1. wurtzite-derived Mg₂PN₃, -1.2% uniaxial strain along [010]: PET-OMAD-S (machine-learned potential) strain energy 0.904 meV/atom, uniaxial tensile stress (negative in compression) -2.038 GPa
2. LiMgCoPb (space group F-43m): PBEsol min. optical phonon freq. at Γ (imag. as negative) 136.0 cm^-1
3. PdSnTeSe₃ (space group No. 4), -2% uniaxial strain along [010]: r2SCAN unit cell dimension a 6.602 angstrom, b lattice parameter 6.033 angstrom, lattice parameter c 7.987 angstrom, crystal density 6.156 g/cm³, mean distance to the closest neighbouring atom 2.541 angstrom, minimum distance from Pd to its nearest neighbors 2.435 angstrom
4. TaPt₆Pb (space group No. 123): PET-MAD-S 1.6 (machine-learned potential) (remark: without LO-TO splitting) maximum zone-center phonon frequency (no LO-TO splitting) 165 cm^-1
5. C₃H₅N₃O₄ (space group No. 9), at 6 GPa: rVV10 (remark: without LO-TO splitting) maximum zone-center phonon frequency (no LO-TO splitting) 3299 cm^-1; vs expt.: C3H5N3O4 (Cc) at ambient pressure: highest zone-centre phonon 3142 cm⁻¹ (infrared)
6. GaSb2Se (space group R3m), +1.8% shear strain between [0001] and [11-20]: HSE06+D3(BJ) theoretical Eg 0.0 eV
7. LuAlH₆ (space group No. 166), at 2 GPa: DD-r2SCANH theoretical Eg 3.3 eV
8. CaBi₂S₄ (space group No. 166): rev-vdW-DF2 c33 43.58 GPa, c44 22.69 GPa, νH 0.240, hole eff. mass (directional harmonic avg.) 0.593 m_0
9. VCuAl (space group No. 129), -1% biaxial strain in the (100) plane: BEEF-vdW average DOS within approximately ±0.2 eV of the Fermi level 0.563 states/eV per atom, strain energy 1.789 meV/atom, mean in-plane stress σ∥ (positive = tensile) -1.915 GPa
10. Ge₁₀SiC (space group No. 8): PBEsol E_f 0.2 eV per atom
11. Ti5Fe4Rh (space group P4/mmm): SevenNet-0 (machine-learned potential) cell volume per atom 13 Å³/atom
12. NaBaAgHfS₄ (space group No. 112): HSE06 cell volume per atom 26 Å³/atom
13. BeMg₂Te₃ (space group No. 36): r2SCAN E_f -0.8 eV per atom
14. Ni2Co4Al3 (space group P-3m1): PBEsol average DOS within approximately ±0.2 eV of the Fermi level 1.214 states/eV per atom, electron spin polarization in an energy window around EF -62.60 %, isotropic shear modulus μ (Hill approximation) 49.47 GPa, Hill-averaged Young's modulus 136.3 GPa, c11 336.8 GPa, c12 125.3 GPa
15. SrNi₂In₂ (space group No. 12): r2SCAN Debye temperature ΘD from the average sound velocity 243.4 K
16. Y₃Zn₂Ga (space group No. 164), +0.8% biaxial strain in the (0001) plane: r2SCAN cell volume per atom 23 Å³/atom